Computed values

rev-vdW-DF2 gives rhombohedral ScCl (space group R-3m) (remark: open d shells are described poorly without a U; only collinear orders in a small cell were searched) a total magnetic moment per formula unit of 0.73 Bohr magnetons and a maximum magnetic moment on an individual atom of 0.68 Bohr magnetons.

rev-vdW-DF2 predicts that WCl5 (space group C2/m) (remark: open d shells are described poorly without a U; only collinear orders in a small cell were searched) has a total magnetic moment per formula unit of 0.66 Bohr magnetons and a maximum magnetic moment on an individual atom of 0.69 Bohr magnetons.

RPBE//rev-vdW-DF2 predicts that rhombohedral VCl3 (space group R-3) (remark: has imaginary modes; open d shells are described poorly without a U; only collinear orders in a small cell were searched) has a total magnetic moment per formula unit of 2 Bohr magnetons and a maximum magnetic moment on an individual atom of 1.87 Bohr magnetons.

r2SCAN+rVV10//rev-vdW-DF2 predicts that tetragonal VF2 (space group P42/mnm) (remark: has imaginary modes; open d shells are described poorly without a U; only collinear orders in a small cell were searched) has a total magnetic moment per formula unit of 3 Bohr magnetons and a maximum magnetic moment on an individual atom of 2.77 Bohr magnetons.

optB88-vdW//rev-vdW-DF2 gives W17O47 (space group P2/m) (remark: open d shells are described poorly without a U; only collinear orders in a small cell were searched) a total magnetic moment per formula unit of 0.94 Bohr magnetons and a maximum magnetic moment on an individual atom of 0.25 Bohr magnetons.

r2SCAN+rVV10//rev-vdW-DF2 gives C15 ZrZn2 (remark: only collinear orders in a small cell were searched) a total magnetic moment per formula unit of 1.11 Bohr magnetons and a maximum magnetic moment on an individual atom of 0.96 Bohr magnetons.

optB88-vdW//rev-vdW-DF2 gives CdCl2-type NiCl2 (remark: open d shells are described poorly without a U; only collinear orders in a small cell were searched) a total magnetic moment per formula unit of 0.00 Bohr magnetons and a maximum magnetic moment on an individual atom of 1.46 Bohr magnetons. In experiments on NiCl2 (R-3m), the ordered moment is 2.11 μB (for Ni).

r2SCAN+rVV10//rev-vdW-DF2 predicts that trigonal Nb3Cl8 (space group P-3m1) (remark: open d shells are described poorly without a U; only collinear orders in a small cell were searched) has a total magnetic moment per formula unit of 0.00 Bohr magnetons and a maximum magnetic moment on an individual atom of 0.25 Bohr magnetons.